crystal  space group  case  experimental value  method  remark  E_f [eV per atom]
Sb2W  Pa-3, cubic  -  -  PBEsol  -  0.8
VI3  C2/m  -  VI3 (phase not stated): formation enthalpy -67 kcal/mol (298 K)  MS2  doubtful: it includes the strain energy of another functional's geometry  -0.8
AuO2Sc  R-3m, rhombohedral  -  -  SevenNet-l3i5+D3(BJ) (machine-learned potential)  -  -2.2
ordered Ba0.25Sr0.5Ca0.25MgCd2Co  I4/mmm, tetragonal  -  -  HSE06  -  0.1
AgPt6Sc  P4/mmm, tetragonal  -  -  HSE06  -  -0.6
HfMn3Li8  P3m1  -  -  PBEsol  not the ground state  0.5
BaFMgP  P4/nmm, tetragonal  -  -  SCAN+rVV10  -  -2.3
ordered Mg0.5Zn1.5CuSi  P3m1, trigonal  -  -  TPSS  doubtful: it includes the strain energy of another functional's geometry  0.1
SnSi3Sb4S4  P1  -  -  r²SCAN+D3(BJ)  doubtful: it includes the strain energy of another functional's geometry  -0.3
As2MnRhSr  F222, orthorhombic  -  -  MACE-MPA-0 (machine-learned potential)  -  -0.7
Co4FeHf  F-43m, cubic  -  -  HSE06  doubtful: it includes the strain energy of another functional's geometry  -0.2
CO2  P42/mnm  -  -  r²SCAN+D3(BJ)  -  -1.4
ordered In0.8Ga0.2Sb  I-4, tetragonal  -  -  PET-OMat-S (machine-learned potential)  -  -0.1
AlCsHg2Te4  I222, orthorhombic  -  -  HSE06  -  -0.6
TiW3S4Se4  P3m1  -  -  optB88-vdW  doubtful: it includes the strain energy of another functional's geometry  -0.9
nickel monophosphide (NiP)  Cmcm, orthorhombic  -  -  RPA@r²SCAN  -  -0.3
Au3CuIn3Ni3  P3m1, trigonal  -  -  PET-OMat-S (machine-learned potential)  -  -0.1
Al5Ga2P7  R3m, rhombohedral  -  -  r²SCAN  -  -0.7
calcium metaniobate (CaNb2O6)  P4/mmm, tetragonal  -  CaNb2O6 (Pbcn): formation enthalpy -2664 kJ/mol (powder, 298.15 K)  SCAN  doubtful: it includes the strain energy of another functional's geometry  -3.1
AgBr5ClCs2Pb  I4mm, tetragonal  -  -  PBEsol  -  -1.3
NaYIn2Cl6  R3  -  -  PET-OMat-S (machine-learned potential)  -  -1.8
μ-phase Ni6Ta7  -  -  -  MACE-MPA-0 (machine-learned potential)  -  -0.3
GaInPAs  Ima2  -  -  r²SCAN  -  -0.4
BaGa2GeO6  R3  R3 order with 33% unlike pairs  -  HSE06  -  -2.1
AgGaO4Zn2  Ama2, orthorhombic  -  -  vdW-DF-cx  doubtful: it includes the strain energy of another functional's geometry  -1.3
ordered GaSe0.25S0.75  C2/m, monoclinic  C2/m configuration, 44% heteroatomic pairs  -  MACE-MPA-0+D3(BJ) (machine-learned potential)  -  -0.7
RhCo4NiGa2  R-3m  -  -  SevenNet-l3i5 (machine-learned potential)  -  -0.1
Al2Hf2N5Nb  R-3m, rhombohedral  -  -  r²SCAN+SOC  -  -1.4
Li2AlGaSe4  I-4  -  -  PBEsol  -  -1.0
Ge2Mn2Tm  I4/mmm, tetragonal  -  -  r²SCAN  doubtful  -0.5
HfO6SnZr  P3m1, trigonal  -  -  MACE-MPA-0 (machine-learned potential)  -  -2.9
NbSnPtTe6  R3  -  -  r²SCAN  doubtful: it includes the strain energy of another functional's geometry  -0.3